| Formula | Space group | Case | experimental value | Functional | Computed energy band gap [eV] |
|---|---|---|---|---|---|
| beta-Li3PO4 | Pmn21 | -3% uniaxial strain along [100] | unstrained Li3PO4 (Pnma): optical gap 8.37 eV (single crystal, 78 K, optical absorption edge at K = 100 cm-1) | TPSSh | 7.38 |